{"compound": "monazite LaPO4", "method": "HSE", "calculated largest eigenvalue gap in the neighborhood of the Fermi level [eV]": 7.486, "calculated energy separation between the highest filled and lowest empty states [eV]": 7.486, "measured": "optical gap = 8.0 eV (host exciton creation energy near 10 K)"}